Task: estimate the rVV10 result for a sheet of VSn2PtS8 in Cm (2 layers).
Answer: cleavage energy Ecl 0.37 J m-2

Q: What does DFT-PBEsol give for GdAuCu4 in F-43m?
A: The lattice parameter a is 7.039 Å.
In the lab, it shows a = 7.143 Å (polycrystal, 295 K, powder X-ray diffraction).

Q: What does DFT-r2SCAN give for the point defect v_Rh× in orthorhombic Nb₂RhAu₂ in No. 71 (35 atoms/cell)?
A: The average nearest-neighbor outward relaxation at the defect site is -0.010 Å and the displacement d_max of the most displaced host atom is 0.073 Å.

Q: What does r2SCAN+D3(BJ) give for monoclinic TaPtSe₃Te in No. 8?
A: The mean interlayer spacing ⟨d⟩ is 6.306 Å.

Q: What does PET-OMat-S (machine-learned potential) give for a neutral Te vacancy (next to 2 La and 4 Sr) in SrLa4Te5 in I4/mmm (30-atom cell, from the pure elements)?
A: The formation enthalpy is 3.93 eV.

Task: estimate the r2SCAN+SOC result for the point defect O_N (site 1 of 4) in rhombohedral ordered Zr₀.₃₇₅Ti₀.₆₂₅N in No. 166 (12.5% O doping).
Answer: electronic DOS in a window of about ±0.4 eV centered on the Fermi energy 0.401 states/eV per atom

Task: estimate the DFT-r2SCAN result for the (100) surface of MnRh5Cu2 in I4/mmm (9.4 Å film) (remark: doubtful).
Answer: E_vac − EF 4.81 eV

Task: estimate the r2SCAN+D3(BJ) result for a two-dimensional (2D) nanosheet of monoclinic BaSbSe₂F in No. 14 (1L).
Answer: CBM effective mass 0.28 m0

Task: estimate the MACE-MPA-0+D3(BJ) (machine-learned potential) result for the point defect Baᵢ× in orthorhombic BaYAgS₂Se in No. 63 (pure-element reservoirs, 36-atom supercell).
Answer: formation enthalpy 1.23 eV

Task: estimate the DFT-r2SCAN result for a (112̄0)-oriented surface of trigonal K₂AgCoH₆ in No. 164 (11.2-Å-thick slab).
Answer: CBM depth below vacuum 1.96 eV

Task: estimate the PBEsol+D3(BJ) result for the point defect Hg_Au in tetragonal Sr₂AuGa₄Ge₃ in No. 115 (substituted fraction x = 1/4).
Answer: electronic DOS in a window of about ±0.4 eV centered on the Fermi energy 0.312 states/eV per atom

Task: estimate the EV93 result for the point defect In_Zn (site 3 of 3) in orthorhombic Zn₃S₂Se in No. 36 (16.7% In doping) (remark: doubtful: the moment doesn't fit the electron count, so bands are partly filled on this k-mesh).
Answer: net magnetic moment of the simulation cell (spin only) 0.860 Bohr magnetons and max. atomic spin moment ms 0.267 Bohr magnetons